Hf₃Be (space group P6₃/mmc, No. 194) was studied in r2SCAN, where its density of states within about 0.4 eV of the Fermi energy equals 0.837 states/eV per atom. half-Heusler MgAgSb was studied in PBEsol, where its density of states within about 0.4 eV of the Fermi energy equals 0.161 states/eV per atom, its modulus of rigidity (Hill average) equals 19.59 GPa, its aggregate Young's modulus Y (VRH) equals 53.59 GPa, its second-order elastic constant C11 equals 79.40 GPa, its second-order elastic constant C12 equals 61.48 GPa and its second-order elastic constant C44 equals 32.83 GPa. As measured, MgAgSb (I-4c2) has a Young's modulus of 55 GPa (polycrystal, nanostructure, indentation). Within r2SCAN, Al₃Cu (space group Pm-3m, No. 221) is found to have a density of states within about 0.4 eV of the Fermi energy of 0.346 states/eV per atom. Ca₃Pb (space group Pm-3m, No. 221) was studied in PBEsol (remark: doubtful), where its density of states within about 0.4 eV of the Fermi energy equals 0.370 states/eV per atom.